First-principles data

Task: estimate the GFN1-xTB (tight binding) result for Ni3CoSi8 (Pm-3m) ((110)-plane biaxial strain: +1.6%).
Answer: volume 14.7 Å³ per atom

Q: What does MACE-MPA-0 (machine-learned potential) give for InTlP2 (R3m)?
A: The volume is 27.3 Å³ per atom.

Task: estimate the PET-OMat-S (machine-learned potential) result for Ti4HCl (P2/m).
Answer: volume 14.3 Å³ per atom

Task: estimate the r2SCAN result for InScYN3 (C2/m) (P = 8 GPa).
Answer: volume 12.5 Å³ per atom

Task: estimate the r2SCAN result for ordered Sn2.25Si0.75O4 (C222) ((001)-plane biaxial strain: +1.5%).
Answer: volume 14.8 Å³ per atom

Task: estimate the MACE-MPA-0 (machine-learned potential) result for chalcopyrite GaCuSe2 ((001)-plane biaxial strain: +2.4%).
Answer: volume 23.1 Å³ per atom
As measured, unstrained GaCuSe2 (I-42d) has a volume of 21.76 Å³/atom (293 K, diffraction).

Q: What does PBEsol give for Nb (Im-3m)?
A: The volume is 17.4 Å³ per atom.
Experiment gives Nb (Im-3m) a volume of 17.98 Å³/atom (diffraction).

Task: estimate the PBEsol result for CuBO2 (P2_1/c).
Answer: volume 11.1 Å³ per atom

Task: estimate the PBEsol result for NbHfLaKO6 (F-43m).
Answer: volume 13.3 Å³ per atom

Task: estimate the PBEsol result for Ag (R-3m).
Answer: volume 16.6 Å³ per atom
Experimentally, Ag (Fm-3m) has a volume of 17.06 Å³/atom (diffraction).

Q: What does LDA give for CdAu2Pt4Li (Pmmm)?
A: The volume is 15.3 Å³ per atom.

Q: What does PBE give for Ga2MgSiO6 (P-6m2)?
A: The volume is 10.4 Å³ per atom.

Task: estimate the LDA result for ZnInCo4 (P-6m2).
Answer: volume 12.0 Å³ per atom

Task: estimate the PET-MAD-S 1.6+D3(BJ) (machine-learned potential) result for ordered Ga0.75Al0.25N (P-43m) ((001)-plane biaxial strain: +1.6%).
Answer: volume 11.2 Å³ per atom

Q: What does GFN1-xTB (tight binding) give for NiCo3Si8 (Cmmm) (P = 10 GPa)?
A: The volume is 13.1 Å³ per atom.

Task: estimate the rSCAN result for rock-salt NbC (Fm-3m).
Answer: volume 11.4 Å³ per atom
Experimentally, it has a volume of 11.16 Å³/atom (diffraction).

Task: estimate the r2SCAN result for Rh2NiAgAl12 (I4/mmm) (at 8 GPa).
Answer: volume 14.1 Å³ per atom

Q: What does WC give for Ag4NaBr5 (C2/m) ((001)-plane biaxial strain: +1.6%)?
A: The volume is 23.4 Å³ per atom.

Task: estimate the r2SCAN result for Zn2MgTe3 (Imm2) ((001)-plane biaxial strain: +1%).
Answer: volume 30.5 Å³ per atom

Task: estimate the MACE-MPA-0 (machine-learned potential) result for RuTiSr2O6 (I4/m) ((100)-plane biaxial strain: +1%).
Answer: volume 12.6 Å³ per atom

Q: What does GFN1-xTB (tight binding) give for 6H-SiC ((0001)-plane biaxial strain: +0.8%)?
A: The volume is 11.4 Å³ per atom.
In the lab, unstrained SiC (6-layer polytype, P63mc) shows a volume of 10.36 Å³/atom (diffraction).

Q: What does PET-OMat-S (machine-learned potential) give for Bi2Cd3 (Pn-3m)?
A: The volume is 35.2 Å³ per atom.

Task: estimate the PBE result for HfO2 (Pca21) (+1% uniaxial strain along [100]).
Answer: volume 11.3 Å³ per atom
Measurements on unstrained HfO2 (P21/c) find a volume of 11.53 Å³/atom (diffraction).

Task: estimate the optB86b-vdW result for MnZn (Pm-3m).
Answer: volume 13.0 Å³ per atom
In experiments on it, the volume is 14.47 Å³/atom (diffraction).